Computed values

## BaHf<sub>2</sub>O<sub>6</sub>Pb in P4/mmm, at 7.5 GPa
GGA-PBE results
computed smallest direct gap: 3.760 eV

## orthorhombic NiSiTi in Pnma, -2% biaxial strain in the (001) plane
GGA-PBE results
electronic density of states near the Fermi level (within about 0.4 eV): 0.537 states/eV per atom
energy relative to the unstrained structure: 11.51 meV/atom
average in-plane normal stress (+ tensile, − compressive): -6.917 GPa

## AlAs<sub>4</sub>GaIn<sub>2</sub> in Pm, +2.25% biaxial strain in the (010) plane
PET-OMat-S (machine-learned potential) results
volume: 27 Å³/atom

## WO3 in Pm-3m, +2% biaxial strain in the (001) plane
PET-OMat-S (machine-learned potential) results
energy relative to the unstrained structure: 21.17 meV/atom
average in-plane normal stress (+ tensile, − compressive): 11.19 GPa

## Cd<sub>2</sub>SeTe in R3m, -2% biaxial strain in the (0001) plane
GGA-PBE results
remark: without LO-TO splitting
maximum zone-center phonon frequency (no LO-TO splitting): 166 1/cm

## Ru2Ir2Co in R3m, +4.5% uniaxial strain along [0001], other dimensions held
GGA-PBEsol results
computed energy band gap: 0.0 eV

## MoW<sub>3</sub> in R-3m
GGA-PBE results
volume: 16 Å³/atom

## 1T-PtSe2 in P-3m1, +1% biaxial strain in the (0001) plane
PBE+D3(BJ) results
volume: 20 Å³/atom
experimental value: unstrained PtSe2 (P-3m1): volume 20.18 Å³/atom (diffraction)